DFT results

Calculations on NiTaP2 [Pnma, orthorhombic] with r2SCAN yield a volume of 13.6 Å³/atom.
Calculations on ScNiIn2 [Cmcm] with r2SCAN yield a volume of 19.0 Å³/atom.
With r2SCAN+rVV10, we obtain for Na3LaSc2Se6 [C2/m] a volume of 24.5 Å³/atom.
Calculations on CuY6Sb2 [P-62m, hexagonal] with r2SCAN+rVV10 yield a volume of 27.2 Å³/atom.
Calculations on Ni3Ca2Ge [R-3m, rhombohedral] with r2SCAN yield a volume of 15.9 Å³/atom.
With r2SCAN, we obtain for CoNb2Ti2 [I4/mmm, tetragonal] a volume of 15.9 Å³/atom.
With r2SCAN, we obtain for NiCo14Ge [Amm2, orthorhombic] a volume of 10.8 Å³/atom.
With r2SCAN, we obtain for CuY3S2 [Immm, orthorhombic] a volume of 21.9 Å³/atom.
Calculations on SrAg3Au8 [R3m] with r2SCAN yield a volume of 19.9 Å³/atom.
With r2SCAN, we obtain for Sr2Ag4GaSn3 [P-4m2] a volume of 24.6 Å³/atom.
Calculations on SnIn8 [I4/mmm, tetragonal] with r2SCAN yield a volume of 26.4 Å³/atom.
Calculations on Mo2LaCaO8 [I-4, tetragonal] with r2SCAN+U yield a volume of 13.6 Å³/atom.
With r2SCAN+rVV10, we obtain for Sr3Sb2Te2S4 [R-3m] a volume of 28.6 Å³/atom.
With r2SCAN, we obtain for Pt4Mg9Y11 [Cmmm, orthorhombic] a volume of 25.3 Å³/atom.
With r2SCAN, we obtain for Zn2Au5Cu5 [C2/m, monoclinic] a volume of 14.4 Å³/atom.
With r2SCAN, we obtain for PdLa4 [I4/m, tetragonal] a volume of 33.0 Å³/atom.
Calculations on Zn6Ti5Mg [Immm, orthorhombic] with r2SCAN yield a volume of 15.6 Å³/atom.
Calculations on AlRu2 [Cmcm, orthorhombic] with r2SCAN yield a volume of 13.4 Å³/atom.
Calculations on IrPtNiO6 [P-31c, trigonal] with r2SCAN+U yield a volume of 10.8 Å³/atom.
Calculations on RhLa2P [Amm2, orthorhombic] with r2SCAN yield a volume of 24.5 Å³/atom.
With r2SCAN, we obtain for RhAlO4 [I41md, tetragonal] a volume of 9.7 Å³/atom.
Calculations on CeCs2As2O6 [C2/m, monoclinic] with r2SCAN+rVV10 yield a volume of 20.6 Å³/atom.
With r2SCAN, we obtain for BiIr4La2Sb3 [P-4m2, tetragonal] a volume of 22.4 Å³/atom.
With r2SCAN+rVV10, we obtain for NdPr2Cs3Se6 [C2/m, monoclinic] a volume of 34.5 Å³/atom.
With r2SCAN, we obtain for Al [R-3m, rhombohedral] a volume of 16.0 Å³/atom. When Al (Fm-3m) is measured, the volume is 16.60 Å³/atom (diffraction).
Calculations on CoW [R-3m, rhombohedral] with r2SCAN yield a volume of 12.9 Å³/atom.
With r2SCAN+U, we obtain for CrMgLa2O6 [P-1, triclinic] a volume of 11.8 Å³/atom.
With r2SCAN, we obtain for RhCa2O4 [I41/acd, tetragonal] a volume of 12.4 Å³/atom.
Calculations on Ac2OTe2 [Ibam, orthorhombic] with r2SCAN+rVV10 yield a volume of 30.7 Å³/atom.
Calculations on InAuCuY [F-43m, cubic] with r2SCAN yield a volume of 19.6 Å³/atom.
Calculations on Cu5Pt6Hf [Cmmm, orthorhombic] with r2SCAN yield a volume of 14.1 Å³/atom.
With r2SCAN, we obtain for Mo6Nb5Hf [Immm, orthorhombic] a volume of 16.9 Å³/atom.